Simulation summary

formula, space group, case, theory, theoretical band gap [eV], expt.
tetragonal Ca2NiN2, No. 139, -, r²SCAN, 0.93, -
β-strontium hafnium sulfide, -, -, r²SCAN, 1.82, -
perovskite calcium stannate, -, -, r²SCAN, 3.25, band gap = 4.4 eV (orthorhombic perovskite)
WO(P2O7), C2/m, -, r2SCAN+rVV10, 2.53, -
Zr0.9Hf0.1S3, No. 11, randomly substituted solid solution, HSE, 1.97, -
Sr4Hf1.143Ti1.857O10, No. 139, randomly substituted solid solution, HSE, 3.78, -
rhombohedral CoSc7Br12, No. 148, -, r2SCAN+rVV10, 0.22, -
Cu1.5Ag1.5PS4, No. 31, randomly substituted solid solution, HSE, 2.33, "undoped Ag1.5Cu1.5PS4 (alloy, Pmn21): band gap = 2.37 eV (diffuse reflectance)"